DFT results

formula  space group  case  experimental value  functional  volume [Å³ per atom]
C$_6$H$_5$N$_3$OS  P2$_1$  under 4 GPa pressure  C6H5N3OS (P21) at ambient pressure: volume = 10.86 Å³/atom (diffraction)  PBEsol+D3(BJ)  8.4
Cs$_3$SbO$_4$  Imm2  -  -  HSE  27.3
ordered Mg$_{0.25}$Cd$_{0.75}$Te  P$\bar{4}$m2  -  -  DFT-LDA  32.5
δ′-Ti$_2$N  I4$_1$/amd  -  volume = 12.58 Å³/atom (diffraction)  DFT-LDA  12.0